First-principles data

r²SCAN predicts that GeLa₂O₇Ti (Cmc2₁) (+3% shear strain between [001] and [100]) has a calculated direct band gap of 3.073 eV.

r²SCANh gives Sn2SeTe (Pmn21) (+1.6% uniaxial strain along [100]) a calculated direct band gap of 1.263 eV.

PBEsol0 gives GeNO₂Sc (Imma) a calculated direct band gap of 3.202 eV and a median optical transition energy E_med of 8.648 eV.

HSEsol predicts that Cr₂MoS₂Se₄ (P3m1) has a calculated direct band gap of 1.137 eV and a median optical transition energy E_med of 3.550 eV.

DFT-LDA predicts that H₂PbS₂ (P3̄m1) has a calculated direct band gap of 2.188 eV.

GGA-PBEsol gives Cu₂Se₄ZnZr (I4̄2m) a calculated direct band gap of 0.781 eV.

r²SCAN+rVV10 gives CB4Cl6O (R3m) a calculated direct band gap of 4.522 eV.

GW (G0W0 from PBEsol) predicts that Zn6STe5 (P3m1) (-1.5% biaxial strain in the (10-10) plane) has a calculated direct band gap of 1.289 eV.

B3LYP gives C₄H₇BrClNS₂ (Cc) (at 1 GPa) a calculated direct band gap of 3.929 eV.

PBE0 gives HgSe₇TeZn₇ (P3m1) (-1% uniaxial strain along [0001]) a calculated direct band gap of 1.854 eV.

HSE gives AuO₆SbSr₂ (C2/m) a calculated direct band gap of 3.584 eV and an orientationally averaged effective hole mass (harmonic average) of 2.878 mₑ.

DD-PBE0 gives HfTi7N8O4 (Imm2) (on the lattice of HfZr7N8O4) a calculated direct band gap of 1.935 eV.

HSE predicts that ZnWO4 (I41/a) has a calculated direct band gap of 3.823 eV.

LAK gives Ge6Se5Te (C2/m) (remark: doubtful: the gap is so narrow that the bands may be crossed or inverted) a calculated direct band gap of 0.238 eV.

DD-PBE0 gives InBN2 (P3m1) (on the lattice of GaBN2) a calculated direct band gap of 2.685 eV.

DD-RSH-CAM gives antimonous chloride (Ama2) a calculated direct band gap of 5.164 eV.

GGA-PBEsol predicts that Na₂SSe₃Ta₂ (P3m1) (-1% biaxial strain in the (0001) plane) has a calculated direct band gap of 1.215 eV.

HSE gives KS₂Sc (C2) (on the lattice of KAlS2) a calculated direct band gap of 3.244 eV.

GLLB-SC predicts that beta-indium(II) selenide (+1.2% shear strain between [1-100] and [11-20]) has a calculated direct band gap of 1.169 eV. In experiments on unstrained InSe (P63/mmc), the band gap is 1.34 eV (12 K, photoluminescence).

HSE predicts that triclinic magnesium pyrovanadate (+3% biaxial strain in the (001) plane) has a calculated direct band gap of 4.435 eV, an orientationally averaged effective hole mass (harmonic average) of 2.341 mₑ, a strain energy per atom of 8.774 meV/atom and an average in-plane normal stress (+ tensile, − compressive) of 3.715 GPa.

M08-SO gives AlKTe₂ (P4₂/m) (-3% biaxial strain in the (001) plane) a calculated direct band gap of 4.545 eV.

TASK predicts that COTe (R3m) has a calculated direct band gap of 4.145 eV.

TASK gives Al₃As₄Ga₂Sb (Imm2) a calculated direct band gap of 1.715 eV.

GGA-PBEsol gives BiNbO4 (Cmc21) (-1.5% biaxial strain in the (001) plane) a calculated direct band gap of 2.781 eV. Experimentally, BiNbO4 (P-1) has an optical gap of 3.36 eV (at an unstated temperature, by diffuse reflectance, on a polycrystal).

HSE gives Mg2Hg2SSe3 (P3m1) a calculated direct band gap of 1.016 eV, an isotropic shear modulus μ (Hill approximation) of 17.02 GPa, a VRH Young's modulus of 46.03 GPa, a C11 of 76.35 GPa, a C12 of 43.76 GPa and a C13 of 35.69 GPa.

HSE gives HfO₈Zr₃ (I4̄2m) a calculated direct band gap of 5.715 eV and a median optical transition energy E_med of 9.890 eV.

DFT-LDA predicts that elemental bromine (Cmce) has a calculated direct band gap of 1.141 eV.

GW (G0W0 from r²SCAN) gives carbon bisulfide (P4₂/mnm) a calculated direct band gap of 5.460 eV.

HSE gives InS₂Sb (R3m) a calculated direct band gap of 0.860 eV.

DD-RSH-CAM predicts that FLuTe (Cmcm) has a calculated direct band gap of 3.085 eV.

r²SCAN+D3(BJ) predicts that C₁₈Cl₁₂ (C2/c) has a calculated direct band gap of 2.112 eV.

HSEsol predicts that HOY (F4̄3m) (on the lattice of LaOH) has a calculated direct band gap of 4.979 eV and an orientationally averaged effective hole mass (harmonic average) of 1.526 mₑ.